Calculated properties

D03 Cu3Sn (at p = 12 GPa) was studied in AM05, where its volume equals 12.8 Å³ per atom. Measurements on Cu3Sn (Cmcm) at ambient pressure find a volume of 14.29 Å³/atom (293 K, diffraction).

Within MACE-MPA-0+D3(BJ) (machine-learned potential), the lithium tantalum selenide LiTaSe3 [#62] (remark: doubtful: it relaxed to a cell whose proportions differ from the given one's by over 8%) is found to have a lowest optical phonon at the zone centre (negative if imaginary) of -76.31 cm⁻¹.

NiGe2F6 [#12] was studied in revPBE0, where its calculated band gap equals 5.63 eV.

Within PET-OMat-S (machine-learned potential), Mn3CoPd2 [P4/mmm] is found to have a bulk modulus of 129 GPa.

the barium titanium arsenide BaTiAs2 [#194] (in the unit cell of BaHfAs2) was studied in r²SCAN, where its density of states within about 0.2 eV of the Fermi level equals 0.247 states/eV per atom.

HfCuPb [P63/mmc] (on the lattice of HfCuSn) was studied in rVV10, where its density of states within about 0.2 eV of the Fermi level equals 0.344 states/eV per atom.

the scandium cobalt aluminum germanide Sc3CoAl3Ge2 [#189] was studied in PET-OMat-S (machine-learned potential), where its shear modulus (Hill average) equals 72.75 GPa, its Young's modulus (Hill average) equals 175.6 GPa, its elastic constant C11 equals 183.8 GPa, its elastic constant C12 equals 51.73 GPa, its elastic constant C13 equals 63.19 GPa and its elastic constant C33 equals 173.8 GPa.

SrCoGaO6 [P-31c] was studied in r²SCAN, where its largest spin moment on one atom equals 1.392 μB.

Within rVV10, CBr3F3Ge [#12] (remark: without LO-TO splitting) is found to have a top optical phonon of 1057 cm⁻¹.

Within optB86b-vdW, a sheet of WMoS3Se (remark: doubtful) is found to have an ionization potential of 6.03 eV.

Within PBEsol, Ba2AsTaO6 [#225] is found to have a hole mass (harmonic mean over directions) of 0.326 m_e, a shear modulus (Hill average) of 76.44 GPa, a Young's modulus (Hill average) of 196.6 GPa, a median energy of the optical transitions of 6.157 eV and a Poisson's ratio (Hill average) of 0.286.

Within DD-RSH-CAM, the cesium tantalum bromide CsTaBr6 [#12] is found to have a calculated smallest direct gap of 4.436 eV.

the gadolinium vanadium oxide GdVO4 [#141] (-1.5% isotropic strain within the (100) plane) was studied in PBEsol, where its lattice constant c equals 6.205 Å, its density equals 5.675 g/cm³, its mean distance to the nearest neighbour equals 1.801 Å, its shortest distance from Gd to its first shell of neighbours equals 2.285 Å, its longest distance from Gd to its first shell of neighbours equals 2.429 Å and its strain normal to the (100) plane equals 0.848 %. Experimentally, unstrained GdVO4 (I41/amd) has a density of 5.47 g/cm³ (single crystal). Experimentally, unstrained GdVO4 (zircon type, I41/amd) has a = 7.211, c = 6.35 Å (X-ray diffraction).

the Ni-Pd-Cu-Sn compound Ni2PdCu6Sn3 [#44] (at p = 20 GPa) was studied in WC, where its density of states within about 0.4 eV of the Fermi level equals 0.394 states/eV per atom.

Within PET-OMAD-S (machine-learned potential), In2BPAs2 [Pm] is found to have an energy of formation of 0.08 eV per atom.

Within r2SCAN+D4, C2As2F12N2Te4 [P21/c] (remark: doubtful) is found to have a hole mass (harmonic mean over directions) of 4.248 m_e.

MgSnO3 [P4mm] was studied in r²SCAN, where its energy of formation equals -1.95 eV per atom.

Within r²SCAN, YInCu2O2Se2 [#99] is found to have a volume of 16.3 Å³ per atom.

Within MACE-MPA-0 (machine-learned potential), the strontium calcium selenide SrCaSe4 [#12] is found to have a volume of 29.4 Å³ per atom.

Within HSE06+D3(BJ), Mo3VSe8 [P-6m2] (remark: doubtful: it includes the strain energy of another functional's geometry) is found to have an energy of formation of -0.76 eV per atom.

Sr2CuInO3S [P4/nmm] was studied in MACE-MPA-0 (machine-learned potential) (remark: without LO-TO splitting), where its top optical phonon equals 606 cm⁻¹.

the potassium indium bismuth bromide K2InBiBr6 [#146] was studied in TM, where its energy of formation equals -1.29 eV per atom.

Within MACE-MPA-0 (machine-learned potential), the zirconium tin carbide Zr2SnC [#194] (in the unit cell of Zr2GeC) is found to have an elastic constant C44 of 141.6 GPa, a Poisson's ratio (Hill average) of 0.310, a longitudinal speed of sound in a polycrystal of 7.031 km/s, a transverse speed of sound in a polycrystal of 3.690 km/s and an elastic Debye temperature of 482.8 K.

Within WC, the lithium gallium manganese oxide LiGaMn2O6 [#146] (ferromagnetically ordered) is found to have a hole mass (harmonic mean over directions) of 2.358 m_e and a largest spin moment on one atom of 2.696 μB.

Within r²SCAN, the sodium rhodium sulfide NaRhS2 [#164] is found to have a bulk modulus of 75 GPa.

Within optB88-vdW, the magnesium zinc mercury telluride MgZnHg2Te4 [#121] (remark: without LO-TO splitting) is found to have a top optical phonon of 249 cm⁻¹.

the Hf-Ir-Al compound Hf2IrAl5 [#12] was studied in r²SCAN, where its density equals 8.442 g/cm³, its mean distance to the nearest neighbour equals 2.835 Å, its lattice constant a equals 9.746 Å, its lattice constant b equals 5.926 Å, its lattice constant c equals 5.670 Å and its β of the conventional cell equals 124.7 °.

the Ni-Cu-Al compound Ni2Cu4Al9 [#164] was studied in PET-OMat-S (machine-learned potential) (remark: without LO-TO splitting), where its top optical phonon equals 363 cm⁻¹.

Fe3PdNi12 [P4/mmm] (+3% shear strain between [001] and [110]) was studied in PBEsol, where its mean distance to the nearest neighbour equals 2.430 Å, its shortest distance from Ni to its first shell of neighbours equals 2.407 Å and its longest distance from Ni to its first shell of neighbours equals 2.592 Å.

Cd2Sn3S3Se2 [#166] was studied in MACE-MPA-0 (machine-learned potential), where its lowest optical phonon at the zone centre (negative if imaginary) equals 37.75 cm⁻¹.

Within Stillinger-Weber (force field), CdHgSSe [#156] is found to have an elastic constant C44 of 25.11 GPa, a Poisson's ratio (Hill average) of 0.297, a longitudinal speed of sound in a polycrystal of 3.801 km/s, a transverse speed of sound in a polycrystal of 2.042 km/s and an elastic Debye temperature of 228.1 K.

the indium gallium aluminum antimonide In3GaAl2Sb6 [#21] was studied in SCAN0, where its calculated band gap equals 1.35 eV.